* Sn2OFBr (Cmme), +5.4% shear strain between [010] and [001]: DFT-PBEsol (remark: without LO-TO splitting) highest phonon wavenumber at q = 0 (without LO–TO splitting) 417 cm⁻¹
* tetragonal HfZr2Ru3 (P4/mmm), under uniaxial strain of -4.5% in the [001] direction: DFT-PBEsol (remark: without LO-TO splitting) highest phonon wavenumber at q = 0 (without LO–TO splitting) 280 cm⁻¹
* tetragonal ordered PdNi2Zn0.5Cd2.5 (I4/mmm), under 6 GPa: PET-OMAD-S (machine-learned potential) (remark: without LO-TO splitting) highest phonon wavenumber at q = 0 (without LO–TO splitting) 252 cm⁻¹
* InGaSb2 (Pmc21): DFT-PBEsol (remark: without LO-TO splitting) highest phonon wavenumber at q = 0 (without LO–TO splitting) 209 cm⁻¹
* HgCd3Se3Te (P3m1), on the lattice of HgZn3Se3Te: PET-OMat-S (machine-learned potential) (remark: without LO-TO splitting) highest phonon wavenumber at q = 0 (without LO–TO splitting) 227 cm⁻¹
* rhombohedral ordered In0.25Ga0.75As0.25Sb0.75 (R3m): DFT (r2SCAN) (remark: without LO-TO splitting) highest phonon wavenumber at q = 0 (without LO–TO splitting) 248 cm⁻¹
* cubic TiNi2 (Fd-3m): PET-OMAD-S (machine-learned potential) (remark: without LO-TO splitting) highest phonon wavenumber at q = 0 (without LO–TO splitting) 416 cm⁻¹
* cubic LuAl (Pm-3m), under uniaxial strain of -1.6% in the [001] direction: hybrid DFT (HSE06) (remark: without LO-TO splitting) highest phonon wavenumber at q = 0 (without LO–TO splitting) 235 cm⁻¹
* trigonal Pb2P2Te5 (P-3m1): rVV10 (remark: without LO-TO splitting) highest phonon wavenumber at q = 0 (without LO–TO splitting) 227 cm⁻¹
* Rb2LiIrCl6 (I4/m): DFT (r2SCAN) (remark: doubtful; without LO-TO splitting) highest phonon wavenumber at q = 0 (without LO–TO splitting) 334 cm⁻¹
* rhombohedral Al7As2Sb5 (R3m), under uniaxial strain of -2% in the [11-20] direction: DFT-PBEsol (remark: without LO-TO splitting) highest phonon wavenumber at q = 0 (without LO–TO splitting) 362 cm⁻¹
* rhombohedral Y2Rh3Cu (R-3m): MACE-MPA-0 (machine-learned potential) (remark: without LO-TO splitting) highest phonon wavenumber at q = 0 (without LO–TO splitting) 244 cm⁻¹
* tetragonal RbAgC2 (P4/mmm): DFT (r2SCAN) (remark: without LO-TO splitting) highest phonon wavenumber at q = 0 (without LO–TO splitting) 2013 cm⁻¹; vs measured: highest zone-centre phonon = 1961 cm⁻¹ (powder, Raman)
* tetragonal Cs2ZnCl2Br2 (I4/mmm), keeping the Cs2CdCl2Br2 lattice: DFT (r2SCAN) (remark: without LO-TO splitting) highest phonon wavenumber at q = 0 (without LO–TO splitting) 198 cm⁻¹
* tetragonal V2CuGa (P4/mmm): DFT-PBEsol (remark: without LO-TO splitting) highest phonon wavenumber at q = 0 (without LO–TO splitting) 298 cm⁻¹
* trigonal KLiPdCl6 (P312), biaxially strained by -2.4% in the (11-20) plane: DFT-PBEsol (remark: without LO-TO splitting) highest phonon wavenumber at q = 0 (without LO–TO splitting) 353 cm⁻¹
* monoclinic MoSeTe (Pm): HSE06+D3(BJ) (remark: without LO-TO splitting) highest phonon wavenumber at q = 0 (without LO–TO splitting) 343 cm⁻¹
* LaPdZnGe2 (I-4m2): hybrid DFT (HSE06) (remark: without LO-TO splitting) highest phonon wavenumber at q = 0 (without LO–TO splitting) 233 cm⁻¹
* Mn3CdN (Pm-3m): PET-OMat-S (machine-learned potential) (remark: not the ground state; without LO-TO splitting) highest phonon wavenumber at q = 0 (without LO–TO splitting) 506 cm⁻¹
* rhombohedral VTiCN (R3m), under 5 GPa: GFN1-xTB (tight binding) (remark: without LO-TO splitting) highest phonon wavenumber at q = 0 (without LO–TO splitting) 583 cm⁻¹
* 4H hexagonal metallic silver, +2.4% [11-20] uniaxial strain, lateral dimensions fixed: DFT (r2SCAN) (remark: without LO-TO splitting) highest phonon wavenumber at q = 0 (without LO–TO splitting) 161 cm⁻¹
* hexagonal Ba2SrCl6 (P-62m), +1.5% shear deformation between [1-100] and [0001]: r²SCAN+D3(BJ)-ATM (remark: without LO-TO splitting) highest phonon wavenumber at q = 0 (without LO–TO splitting) 233 cm⁻¹
* trigonal Cr6N (P-31m): DFT (r2SCAN) (remark: without LO-TO splitting) highest phonon wavenumber at q = 0 (without LO–TO splitting) 666 cm⁻¹
* cubic double perovskite strontium aluminum tantalate, biaxially strained by +2% in the (110) plane: DFT-PBEsol (remark: without LO-TO splitting) highest phonon wavenumber at q = 0 (without LO–TO splitting) 827 cm⁻¹
* CaMg2Ag3 (P4/mmm): MACE-MPA-0 (machine-learned potential) (remark: without LO-TO splitting) highest phonon wavenumber at q = 0 (without LO–TO splitting) 200 cm⁻¹
* orthorhombic ordered In0.6Ga0.2Al0.2Sb (Imm2): DFT-PBEsol (remark: without LO-TO splitting) highest phonon wavenumber at q = 0 (without LO–TO splitting) 307 cm⁻¹
* orthorhombic SnCSi (Imm2): SevenNet-l3i5 (machine-learned potential) (remark: without LO-TO splitting) highest phonon wavenumber at q = 0 (without LO–TO splitting) 607 cm⁻¹
* tetragonal Ca2Zn3S4Se (I-4m2): DFT-PBEsol (remark: without LO-TO splitting) highest phonon wavenumber at q = 0 (without LO–TO splitting) 350 cm⁻¹
* cubic Ti3PbB (Pm-3m): optB88-vdW (remark: without LO-TO splitting) highest phonon wavenumber at q = 0 (without LO–TO splitting) 638 cm⁻¹
* cubic IrAg7 (Fm-3m), biaxially strained by +1.5% in the (001) plane: hybrid DFT (HSE06) (remark: without LO-TO splitting) highest phonon wavenumber at q = 0 (without LO–TO splitting) 176 cm⁻¹
* tetragonal Ca2La4Pb2ON (I4/mmm): PET-OMat-S (machine-learned potential) (remark: without LO-TO splitting) highest phonon wavenumber at q = 0 (without LO–TO splitting) 325 cm⁻¹
* ZrNi4Au (F-43m): DFT (r2SCAN) (remark: without LO-TO splitting) highest phonon wavenumber at q = 0 (without LO–TO splitting) 365 cm⁻¹